Calculated properties

| crystal | symmetry | case | measured | functional | remark | result |
|---|---|---|---|---|---|---|
| Ni2MnIn | Fm-3m | (110) surface, 8.4 Å film | - | PBE | - | electronic DOS in a window of about ±0.2 eV centered on the Fermi energy 0.677 states/eV per atom; spin polarization near the Fermi level -19.93 %; maximum spin magnetic moment on a single atom 3.717 μ_B |
| barium disilicide (BaSi2) | Pnma, No. 62 | P_Si center (site 3 of 3), 1 of 16 replaced | - | PBE+D4 | doubtful: it includes the strain energy of another functional's geometry | substitutional energy -0.31 eV |
| GeSeSnTe | Pm, No. 6 | ultrathin sheet, thickness of 2 layers | - | r2SCAN | doubtful | electron affinity (EA) 3.42 eV |
| Ag2In5(100) surface | C2/m, No. 12 | 10.0 Å slab | - | r2SCAN | doubtful: the cells may differ in a second way, such as a distortion that only some of them made, so their differences needn't come from the stated change | workfunction 3.93 eV |
| HfO4W | Pmmm, No. 47 | - | - | WC | - | calculated VBM–CBM gap 0.00 eV |
| CoCu | P4/mmm, No. 123 | - | - | MACE-MPA-0 (machine-learned potential) | - | atomic volume 11.5 Å^3/atom |
| Cu3Au-type Au3Pd | - | - | - | rev-vdW-DF2 | - | atomic volume 16.8 Å^3/atom |
| Al6Co(010) surface | Immm, No. 71 | 5.6 Å slab | - | PBE | - | surface energy γ 1.21 J m-2 |
| GeSi4Sn(010) surface | Imm2, No. 44 | H-passivated thin film, t = 4.0 Å | - | PBE | - | γ (relative to bulk and molecular H2) 0.189 J m-2 |
| caesium cadmium bromide (CsCdBr3) | P63/mmc, No. 194 | (10-10)-oriented surface, 6.6 Å slab | bulk CsCdBr3 (P63/mmc): optical gap 4.1 eV (experimental value quoted from earlier work) | HSE06@PBE | - | calculated VBM–CBM gap 4.33 eV |
| Al2GaInSb4(010) surface | Cm, No. 8 | 11.0 Å slab | - | PBE+D3 | - | electron affinity (EA) 3.96 eV |
| BaO9Sr2Ti3 | P-3m1, No. 164 | Ru_Ti center (site 2 of 2), 1 of 6 replaced | - | r2SCAN+rVV10 | doubtful | calculated widest gap in the density of states around EF 0.291 eV |
| cubic Laves phase CaPd2 | - | - | - | AM05 | - | electronic DOS in a window of about ±0.4 eV centered on the Fermi energy 0.506 states/eV per atom |
| Mo6PtAl | Pm-3 | neutral Pt vacancy, 32-atom cell | - | PBE | - | electronic DOS in a window of about ±0.4 eV centered on the Fermi energy 0.792 states/eV per atom |
| ordered Sn0.4Ge0.6 | Cm, No. 8 | Sb_Ge center (site 5 of 6), 8.33% Sb substitution | - | PBEsol | - | a-axis lattice constant 14.25 Å; lattice parameter b 4.328 Å; lattice parameter c 10.52 Å; ⟨d⟩ from the doped site to its 4 NNs 2.839 Å; relative change in volume per atom 3.164 % |
| K2TaNbO6 | P4/mmm | - | - | MACE-MPA-0 (machine-learned potential) | - | atomic volume 13.2 Å^3/atom |
| MoS2Te2W | - | ultrathin sheet | - | PBEsol | - | electron affinity (EA) 3.73 eV |
| Al4CoCu2Ir | P4mm, No. 99 | Ge_Al center (next to 4 Cu and 4 Ir), 12.5% Ge substitution | - | PBEsol | - | a-axis lattice constant 2.918 Å; lattice parameter c 12.00 Å; ⟨d⟩ from the doped site to its 8 NNs 2.601 Å; relative change in volume per atom 1.158 % |
| Ge2SbScSe5 | - | ultrathin sheet | - | WC | doubtful | ionization potential 4.80 eV |
| WC-type niobium mononitride(11-20) surface | - | 5.9 Å slab | - | PBEsol | - | mean nearest-neighbour distance 2.103 Å; film thickness t from the outermost nuclear positions 4.197 Å; shortest interatomic distance d_min 2.044 Å |
| AgAl3TaTi(010) surface | Amm2, No. 38 | 8.0 Å slab | - | PBE | - | workfunction 4.05 eV |
| NaNO2 | Imm2 | - | volume 13.00 Å³/atom (30 K, diffraction) | MACE-MPA-0 (machine-learned potential) | - | atomic volume 14.0 Å^3/atom |
| Se4SnZr | P2/m, No. 10 | ultrathin sheet, thickness of 2 layers | - | PBE+D3(BJ) | - | energy of cleavage 0.41 J m-2 |
| rocksalt yttrium bismuthide | - | - | - | r2SCAN | - | isotropic Poisson ratio (VRH) 0.244; longitudinal sound velocity vl (polycrystalline) 3.697 km s⁻¹; polycrystalline transverse sound velocity 2.152 km s⁻¹; Debye temperature from elastic constants 224.9 K |
| MgIrAl2 | Fm-3m | - | - | PBE | - | a-axis lattice constant 6.213 Å |
| Mo2S3Se5W2 | P3m1, No. 156 | neutral Se_W center (next to 3 S and 3 Se), 36-atom supercell | - | PBE | - | calculated gap between the highest occupied and lowest unoccupied levels 0.000 eV |
| Bi4GeS8Sn | C2/m, No. 12 | ultrathin sheet, 1 monolayer | - | rVV10 | - | ΔEf -0.44 eV per atom |
| Ga4Al4Sb7As | R3m | - | - | HSE06@PBE | - | calculated VBM–CBM gap 0.78 eV |
| AlCuTi2 | Cmmm, No. 65 | - | - | PBEsol | - | a-axis lattice constant 5.324 Å; lattice parameter b 7.735 Å; lattice parameter c 2.867 Å |
| Li2NbO6Ta | R3, No. 146 | Sn_Nb center, 1 of 4 replaced | - | PBE | - | net spin magnetization integrated over the cell 0.999 μ_B; maximum spin magnetic moment on a single atom 0.090 μ_B |
| GeN4Si2 | P21/m, No. 11 | Sb_Ge center, 1 of 4 replaced | - | PBEsol | doubtful | substitutional energy 4.04 eV |
| brucite H2MgO2 | P-3m1 | sheet, 1 layer | - | HSE06@PBE | - | calculated smallest valence-to-conduction band gap at the same k-point 4.973 eV |